Sc4GeSe3 (Fmmm); OFR2; DOS within ~0.4 eV of EF: 0.427 states/eV per atom
Sr2IrPtSi2 (P-4m2), +3.6% shear strain between [100] and [001]; HSE06; DOS within ~0.2 eV of EF: 0.254 states/eV per atom
RbCsH2Cl4 (I422); HSE06 (remark: doubtful); mh* (harmonic average over directions): 1.727 m₀
IrBa2O4 (P2/m); PBEsol; DOS within ~0.2 eV of EF: 0.607 states/eV per atom; DOS spin polarization near EF: -41.03 %; Voigt–Reuss–Hill shear modulus: 37.19 GPa; E_VRH: 96.58 GPa; highest spin moment of any atom: 0.339 μB; Poisson's ratio (Voigt–Reuss–Hill average): 0.298; vs observed: IrBa2O4 (I4/mmm): ordered moment 0.34 μB (for Ir, muon spin rotation)
Ca3In3Si2TaO14 (P321), lattice parameters set to Ca3Ga3Si2TaO14 values; HSE06; calculated electronic band gap: 5.06 eV
InAuAg2 (P4/mmm); PBEsol (remark: without LO-TO splitting); top zone-centre optical mode: 164 1/cm
GaZnNiRh (F-43m), (110)-plane biaxial strain: +1.2%; HSE06; calculated electronic band gap: 0.00 eV
Al2CuCo3 (P3m1), P = 1.5 GPa; PBEsol; DOS within ~0.2 eV of EF: 0.960 states/eV per atom; DOS spin polarization near EF: -49.50 %; highest spin moment of any atom: 1.354 μB
α-GeSe (Pnma); r2SCAN+rVV10; unit-cell edge length a: 11.00 Å; lattice parameter b: 3.805 Å; c lattice constant: 4.534 Å; crystal density: 5.306 g/cc; mean nearest-neighbour distance: 2.557 Å; minimum first-shell distance around Se: 2.557 Å; vs observed: a = 10.818, b = 3.833, c = 4.388 Å (powder XRD, on the paper's own axes), density 5.6 g/cm³
CrNbSi3C5 (P3m1); SevenNet-l3i5 (machine-learned potential); volume: 11.3 Å^3/atom
Ga4PBi3 (R3m); r2SCAN; DOS within ~0.2 eV of EF: 0.088 states/eV per atom
BiRbSTe (R3m); r2SCAN; bulk modulus: 33 GPa